Compound	Space group	System	Theory	Remark	ω_max(Γ) [cm^-1]	experimental value
Sn2SSe	-	isolated sheet, +1.2% uniaxial strain along the shortest lattice vector	PET-OMAD-S (machine-learned potential)	without LO-TO splitting	266	-
ZrNbSi2 (zirconium niobium silicide)	Pmmm, No. 47	5 GPa	PET-OMAD-S (machine-learned potential)	without LO-TO splitting	413	-
intermetallic Pt2LiIn	P4/mmm, No. 123	-	DFT (PBEsol)	without LO-TO splitting	384	-
In2Al3SbAs4	Cm, No. 8	-	DFT (PBE)	without LO-TO splitting	341	-
WV3C4 (tungsten vanadium carbide)	P-3m1, No. 164	-	PET-MAD-S 1.6 (machine-learned potential)	without LO-TO splitting	710	-
zinc-blende SiC	-	+1% biaxial strain parallel to (001)	MACE-MPA-0 (machine-learned potential)	without LO-TO splitting	736	unstrained SiC (3C (zinc blende), F-43m): highest zone-centre phonon = 797.5 cm⁻¹ (292 K, FTIR reflectance)
SnSi5 (tin silicide)	C2/m, No. 12	-	GFN1-xTB (tight binding)	without LO-TO splitting	476	-
Nb6AlP (niobium aluminum phosphide)	Pm-3, No. 200	-	PET-OMAD-S (machine-learned potential)	without LO-TO splitting	299	-
InGa2P3 (indium gallium phosphide)	P3m1, No. 156	-	GFN1-xTB (tight binding)	without LO-TO splitting	356	-
ZrSnSe4 (zirconium tin selenide)	-	isolated sheet	PET-OMat-S+D3(BJ) (machine-learned potential)	without LO-TO splitting	255	-
HgCdSe2 (mercury cadmium selenide)	P3m1, No. 156	-	PET-OMat-S (machine-learned potential)	without LO-TO splitting	169	-
NbV	Pm-3m	-	DFT (PBE)	without LO-TO splitting	238	-
rock-salt InN	Fm-3m, No. 225	under biaxial strain of +1.5% in the (001) plane, other dimensions fixed	SevenNet-0 (machine-learned potential)	without LO-TO splitting	274	InN (F-43m): highest zone-centre phonon = 457 cm⁻¹ (film, Raman scattering)
CdCl2 (cadmium chloride)	R-3m, No. 166	-	PBE+D3(BJ)	without LO-TO splitting	224	-
ZnIn2Se4 (zinc indium selenide)	I-4, No. 82	-1% biaxial strain parallel to (001)	PET-OMAD-S (machine-learned potential)	without LO-TO splitting	217	-
Hf3VB4 (hafnium vanadium boride)	Pm, No. 6	-	PET-OMat-S (machine-learned potential)	without LO-TO splitting	716	-